At the DFT-r2SCAN level, orthorhombic HfZr2TiO8 (space group No. 35) (biaxially strained by -4.5% in the (001) plane) shows a unit cell dimension a of 6.458 Å, a b of 6.469 Å, a c of 6.572 Å, a calculated density of 6.494 g/cm3, an average nearest-neighbor distance of 1.974 Å and a minimum first-shell distance around O of 1.914 Å. According to DFT-r2SCAN, Cd5SeTe4 (space group I4/mmm) (at 2 GPa) has a unit cell dimension a of 4.199 Å, a c of 29.87 Å, a calculated density of 7.262 g/cm3, an average nearest-neighbor distance of 2.905 Å, a minimum first-shell distance around Se of 2.799 Å and a maximum first-shell bond length around selenium of 2.969 Å. At the DFT-PBE level, tetragonal Hf10CoSb5 (space group No. 97) shows a unit cell dimension a of 11.01 Å and a c of 5.534 Å. According to DFT-PBE, monoclinic NaOH (space group P21/m) (-1.6% uniaxial strain along [001]) has a unit cell dimension a of 3.439 Å, a b of 3.425 Å, a c of 5.871 Å, a calculated density of 1.999 g/cm3, an average nearest-neighbor distance of 1.423 Å and a minimum first-shell distance around O of 0.973 Å. Measurements on unstrained NaOH (Cmcm) find a density of 2.03 g/cm³. At the DFT-PBEsol level, galena (lead sulfide) (space group No. 225) (at a pressure of 8 GPa) shows a unit cell dimension a of 5.696 Å, a calculated density of 8.601 g/cm3, an average nearest-neighbor distance of 2.848 Å, a minimum first-shell distance around Pb of 2.848 Å, a maximum first-shell bond length around lead of 2.848 Å and a volumetric strain of -10.13 %. Experimentally, PbS (cubic, Fm-3m) at ambient pressure has a = 5.94 Å and a density of 7.5 g/cm³. At the DFT-PBEsol level, tetragonal InPbS2 (space group No. 123) shows a unit cell dimension a of 4.067 Å, a c of 5.771 Å, a calculated density of 6.719 g/cm3 and an average nearest-neighbor distance of 2.876 Å. According to DFT-r2SCAN, TaNbO5 (space group Pmc21) has a unit cell dimension a of 3.557 Å, a b of 12.12 Å, a c of 5.599 Å, a calculated density of 4.868 g/cm3, an average nearest-neighbor distance of 1.855 Å and a minimum first-shell distance around O of 1.794 Å. At the DFT-PBE level, orthorhombic Zr11VO24 (space group No. 25) shows a unit cell dimension a of 7.262 Å, a b of 10.75 Å, a c of 5.282 Å, a calculated density of 5.795 g/cm3, an average nearest-neighbor distance of 2.032 Å and a minimum first-shell distance around O of 1.832 Å. According to DFT-PBE, TaSiC2 (space group P63mc) (at 9 GPa) has a unit cell dimension a of 3.166 Å, a c of 10.98 Å, a calculated density of 8.122 g/cm3, an average nearest-neighbor distance of 1.940 Å, a minimum first-shell distance around C of 1.907 Å and a maximum first-shell bond length around carbon of 2.144 Å. According to DFT-r2SCAN, MgZnO2 (space group Cm) has a unit cell dimension a of 5.635 Å, a b of 9.758 Å, a c of 5.162 Å, a calculated density of 4.271 g/cm3, an average nearest-neighbor distance of 1.966 Å and a lattice angle β of the conventional cell of 90.01 deg. According to DFT-r2SCAN, monoclinic ordered Sn1.5Ge1.5N4 (space group No. 5) (uniaxial strain ε = -0.5% along [100]) has a unit cell dimension a of 9.970 Å, a b of 7.222 Å, a c of 7.000 Å, a calculated density of 6.257 g/cm3, an average nearest-neighbor distance of 1.887 Å and a minimum first-shell distance around Sn of 2.015 Å. According to DFT-PBE, Ti5Nb2C3N4 (space group R3m) (at 16 GPa) has a unit cell dimension a of 3.006 Å, a c of 51.89 Å, a calculated density of 6.344 g/cm3, an average nearest-neighbor distance of 2.116 Å, a minimum first-shell distance around N of 2.075 Å and a maximum first-shell bond length around nitrogen of 2.197 Å. At the DFT-PBEsol level, trigonal Au4Ag5Sn3 (space group No. 156) (biaxially strained by -2.4% in the (0001) plane) shows a unit cell dimension a of 4.601 Å, a c of 11.88 Å, a calculated density of 12.83 g/cm3, an average nearest-neighbor distance of 2.815 Å, a minimum first-shell distance around Au of 2.795 Å and a maximum first-shell bond length around gold of 3.376 Å. According to DFT-PBE, Ni5In4Sn3 (space group I4mm) has a unit cell dimension a of 8.429 Å and a c of 6.194 Å. At the DFT-r2SCAN level, tetragonal AgH2N (space group No. 82) (at a pressure of 2 GPa) shows a unit cell dimension a of 5.298 Å, a c of 11.70 Å, a calculated density of 5.011 g/cm3, an average nearest-neighbor distance of 1.378 Å and a d_avg (Ag site to first-shell neighbours) of 2.642 Å. According to DFT-PBE, hexagonal SrAu2 (space group No. 191) (biaxially strained by -1% in the (0001) plane) has a unit cell dimension a of 4.752 Å, a c of 3.991 Å, a calculated density of 10.25 g/cm3, an average nearest-neighbor distance of 2.960 Å, a minimum first-shell distance around Au of 2.743 Å and a maximum first-shell bond length around gold of 2.743 Å. At the PBE+U level, orthorhombic RbIn2CoF10 (space group No. 51) shows a unit cell dimension a of 8.046 Å, a b of 7.740 Å and a c of 6.709 Å. According to DFT-PBE, ScVC2 (space group R-3m) has a unit cell dimension a of 3.074 Å, a c of 15.42 Å, a calculated density of 4.735 g/cm3, an average nearest-neighbor distance of 2.154 Å, a minimum first-shell distance around V of 2.114 Å and a maximum first-shell bond length around vanadium of 2.114 Å. At the DFT-PBEsol level, HfGe2 (space group Cmcm) shows a unit cell dimension a of 3.784 Å, a b of 14.73 Å, a c of 3.760 Å, a calculated density of 10.26 g/cm3, an average nearest-neighbor distance of 2.672 Å and a minimum first-shell distance around Ge of 2.609 Å. In experiments on HfGe2 (Cmcm), a = 3.793 Å (polycrystal, powder X-ray diffraction, on the paper's own axes). At the DFT-PBE level, Cs2PbHgBr6 (space group P4/mmm) (at 1.5 GPa) shows a unit cell dimension a of 5.764 Å, a c of 11.30 Å, a calculated density of 5.100 g/cm3, an average nearest-neighbor distance of 3.037 Å, a minimum first-shell distance around Pb of 2.882 Å and a maximum first-shell bond length around lead of 2.938 Å. At the DFT-PBEsol level, orthorhombic CoNiSi2 (space group No. 26) shows a unit cell dimension a of 3.106 Å, a b of 5.751 Å, a c of 5.191 Å, a calculated density of 6.224 g/cm3, an average nearest-neighbor distance of 2.256 Å and a minimum first-shell distance around Ni of 2.277 Å. At the DFT-PBE level, AlGaP2 (space group P3m1) (+1% biaxial strain in the (0001) plane) shows a unit cell dimension a of 3.920 Å, a c of 6.360 Å, a calculated density of 3.112 g/cm3, an average nearest-neighbor distance of 2.393 Å, a minimum first-shell distance around Al of 2.392 Å and a maximum first-shell bond length around aluminum of 2.392 Å. At the DFT-PBE level, hexagonal lithium nitride (Li3N) (space group No. 191) shows a unit cell dimension a of 3.634 Å, a c of 3.865 Å, a calculated density of 1.308 g/cm3, an average nearest-neighbor distance of 2.015 Å, a minimum first-shell distance around Li of 1.932 Å and a maximum first-shell bond length around lithium of 2.098 Å. Experimentally, it has a = 3.652, c = 3.87 Å (hexagonal alpha-Li3N, X-ray diffraction) and a density of 1.27 g/cm³. According to PBE+U, GdPrReB2 (space group Pnma) has a unit cell dimension a of 7.060 Å, a b of 5.379 Å and a c of 10.42 Å. According to DFT-PBEsol, orthorhombic Cd2ZnS2Se (space group No. 44) (uniaxial strain ε = -2.4% along [010]) has a unit cell dimension a of 4.069 Å, a b of 11.87 Å, a c of 5.890 Å, a calculated density of 5.061 g/cm3, an average nearest-neighbor distance of 2.403 Å and a minimum first-shell distance around Zn of 2.308 Å. According to DFT-PBE, hexagonal Nb4C2PS (space group No. 187) (biaxially strained by -2.4% in the (0001) plane) has a unit cell dimension a of 3.223 Å, a c of 11.92 Å, a calculated density of 7.099 g/cm3, an average nearest-neighbor distance of 2.296 Å, a minimum first-shell distance around S of 2.614 Å and a maximum first-shell bond length around sulfur of 2.614 Å. At the DFT-PBEsol level, Cr2TaNbO8 (space group Imm2) shows a unit cell dimension a of 6.570 Å, a b of 6.578 Å, a c of 5.954 Å, a calculated density of 6.528 g/cm3 and an average nearest-neighbor distance of 1.935 Å. At the DFT-PBE level, HfGe2NbO8 (space group C222) (-2.4% uniaxial strain along [010]) shows a unit cell dimension a of 5.541 Å, a b of 9.955 Å, a c of 5.541 Å, a calculated density of 5.918 g/cm3, an average nearest-neighbor distance of 1.990 Å and a minimum first-shell distance around O of 1.972 Å. According to DFT-PBEsol, monoclinic Ga4Al4N7P (space group No. 8) (biaxially strained by +2.4% in the (010) plane) has a unit cell dimension a of 22.28 Å, a b of 3.182 Å, a c of 5.737 Å, a calculated density of 4.355 g/cm3, an average nearest-neighbor distance of 1.950 Å and a minimum first-shell distance around Ga of 1.963 Å. According to DFT-PBE, rhombohedral Tb5Co2C6 (space group No. 166) has a unit cell dimension a of 5.638 Å and a c of 22.75 Å. At the PBE+U level, monoclinic Li3Fe2CoO6 (space group No. 12) shows a unit cell dimension a of 5.065 Å, a b of 8.788 Å, a c of 5.121 Å and a lattice angle β of the conventional cell of 108.9 deg. At the DFT (LDA) level, PbSnSeTe (space group P4/mmm) shows a unit cell dimension a of 4.354 Å, a c of 6.128 Å, a calculated density of 7.611 g/cm3, an average nearest-neighbor distance of 3.064 Å, a minimum first-shell distance around Te of 3.064 Å and a maximum first-shell bond length around tellurium of 3.079 Å.